According to DFT (LDA), Li5ZrP3 [C2/c] (remark: doubtful) has a hole mass (harmonic mean over directions) of 0.558 m_e. According to DFT-HSE06, a two-dimensional (2D) nanosheet of manganese diiodide (remark: not the ground state) has a computed band gap of 3.08 eV. According to DFT-PBE, Cd4HgZnS6 [Cm] (at 2 GPa) has a longest distance from Hg to its first shell of neighbours of 2.556 Å and a change in volume of -3.308 %. According to DFT-PBEsol, MgZn5O6 [P3m1] (+2% biaxial strain in the (0001) plane) has an energy relative to the unstrained cell of 5.931 meV/atom and a mean in-plane stress, positive in tension of 4.037 GPa. According to DFT-PBEsol, chalcopyrite ZGP [I-42d] (+1% uniaxial strain along [001]) (remark: without LO-TO splitting) has a highest zone-center phonon frequency of 383 cm-1. Experimentally, unstrained ZnGeP2 (I-42d) has a highest zone-centre phonon of 399 cm⁻¹ (optical phonon spectroscopy). According to DFT-PBEsol, Pb3Si3N8 [R3] has a density of 7.580 g/cm³, a mean distance to the nearest neighbour of 1.839 Å, a lattice constant a of 9.817 Å, a lattice constant c of 6.441 Å and a mean distance from the Pb site to its 4 nearest neighbours of 2.109 Å. According to DFT (LDA), ordered Mg0.5Zn0.5O [Cmmm] (started as Cmmm (form 1)) has a lattice constant a of 7.657 Å, a lattice constant b of 7.707 Å, a lattice constant c of 3.246 Å, a density of 4.219 g/cm³, a mean distance to the nearest neighbour of 1.927 Å and a shortest distance from Zn to another atom of 1.932 Å. According to PET-OMat-S (machine-learned potential), NbCoSi [P-62m] (+1.12% shear strain between [0001] and [1-100]) has an energy relative to the unstrained cell of 0.693 meV/atom and a shear stress of 1.472 GPa. According to DFT-r2SCAN, InAl3P2As2 [Pmm2] (+1.6% uniaxial strain along [100]) has a lattice constant a of 4.069 Å, a lattice constant b of 4.017 Å, a lattice constant c of 11.28 Å, a density of 3.671 g/cm³, a mean distance to the nearest neighbour of 2.433 Å and a shortest distance from As to its first shell of neighbours of 2.444 Å. According to DFT-PBE, Fe2Co3PdNi2 [Pmm2] has a density of states within about 0.2 eV of the Fermi level of 0.780 states/eV per atom, a spin polarisation near the Fermi level of -59.11 % and a largest spin moment on one atom of 2.840 μB. At the DFT-PBEsol level, PdIr [R-3m] (+2.4% biaxial strain in the (0001) plane, other dimensions held) shows a mean distance to the nearest neighbour of 2.709 Å, a shortest distance from Pd to its first shell of neighbours of 2.753 Å and a longest distance from Pd to its first shell of neighbours of 2.796 Å. At the HSE06@PBE level, beta-lead difluoride shows a computed band gap of 5.74 eV. In experiments on it, the band gap is 5.0 eV (CaF2 type, approximate). According to PET-OMat-S (machine-learned potential), MgCuBiBr [P4/mmm] (remark: without LO-TO splitting) has a highest zone-center phonon frequency of 194 cm-1. At the DFT (LDA) level, In3NPAs [P3m1] shows a volume of 22.5 Å³/atom. According to DFT-PBE, Zn2FeSi [Fm-3m] (remark: not the ground state) has a density of 6.412 g/cm³, a mean distance to the nearest neighbour of 2.623 Å, a lattice constant a of 6.059 Å and a mean distance from the Zn site to its 8 nearest neighbours of 2.623 Å. At the DFT-PBE level, InAlO3 [R32] (remark: doubtful) shows a hole mass (harmonic mean over directions) of 1.843 m_e. At the DFT-PBE level, Pb2Zn2SSe3 [Pm] shows a formation energy of -0.47 eV/atom. At the DFT-PBE level, ordered InP0.6As0.4 [I-4m2] (+1% uniaxial strain along [100]) shows a lattice constant c of 30.05 Å, a density of 4.877 g/cm³, a mean distance to the nearest neighbour of 2.610 Å, a shortest distance from P to its first shell of neighbours of 2.595 Å, a longest distance from P to its first shell of neighbours of 2.605 Å and a mean transverse strain of -0.264 %. At the DFT-PBEsol level, PZT 50/50 [P4mm] (remark: without LO-TO splitting) shows a highest zone-center phonon frequency of 764 cm-1. According to WC, Al4HfZrC5 [R3m] (-3% biaxial strain in the (0001) plane) has a density of states within about 0.4 eV of the Fermi level of 0.152 states/eV per atom. According to DFT-PBE, silicon dioxide [P3121] (at 5 GPa) has a density of 2.788 g/cm³, a mean distance to the nearest neighbour of 1.620 Å and a shortest distance from Si to another atom of 1.620 Å. As measured, SiO2 (β-quartz (low-temperature form, trigonal), P3121) at ambient pressure has a density of 2.65 g/cm³ (293 K). According to DFT-r2SCAN, Nb2O5 [Cmmm] has a volume of 13.8 Å³/atom. In experiments on Nb2O5 (C2/c), the volume is 11.91 Å³/atom (diffraction). At the DFT-r2SCAN level, LaCuSTe [P21/c] (+1.5% biaxial strain in the (010) plane, other dimensions held) shows a hole mass (harmonic mean over directions) of 0.417 m_e, an energy relative to the unstrained cell of 4.163 meV/atom and a mean in-plane stress, positive in tension of 1.931 GPa. According to DFT-r2SCAN, KAlRu2O6 [Imm2] (-0.5% biaxial strain in the (001) plane) has a volume of 10.7 Å³/atom. According to DFT-PBE, a two-dimensional (2D) nanosheet of BiSbTe3 has a hole mass (harmonic mean over directions) of 0.707 m_e. At the DFT-PBE level, Pb2CGe [P-4m2] shows a lowest optical phonon at the zone centre (negative if imaginary) of 39.13 cm⁻¹. At the DFT-r2SCAN level, SrCaHf2O6 [Fm-3m] shows a mean electron effective mass of 0.51 m_e. According to TPSS, a two-dimensional (2D) nanosheet of WMo2S6 (+3.6% biaxial strain in its plane) has a hole mass (harmonic mean over directions) of 1.817 m_e. According to DFT-r2SCAN, In2AlP3 [Imm2] has a volume of 23.8 Å³/atom. At the PBE0 level, silicon shows a computed smallest direct gap of 3.944 eV. In experiments on it, the smallest direct gap is 3.4 eV (298 K, at Γ). According to DFT-PBEsol, CoMnO3 [R-3] (+1.6% biaxial strain in the (0001) plane) (remark: not the ground state) has a lattice constant a of 4.928 Å, a lattice constant c of 13.49 Å, a density of 5.683 g/cm³, a mean distance to the nearest neighbour of 1.918 Å, a shortest distance from Mn to its first shell of neighbours of 1.903 Å and a longest distance from Mn to its first shell of neighbours of 1.936 Å. Experimentally, unstrained CoMnO3 (ilmenite, R-3) has a = 4.933, c = 13.71 Å (298 K). According to MACE-MPA-0 (machine-learned potential), PdAu2Bi [P3m1] (at 8 GPa) has a volume of 19.3 Å³/atom.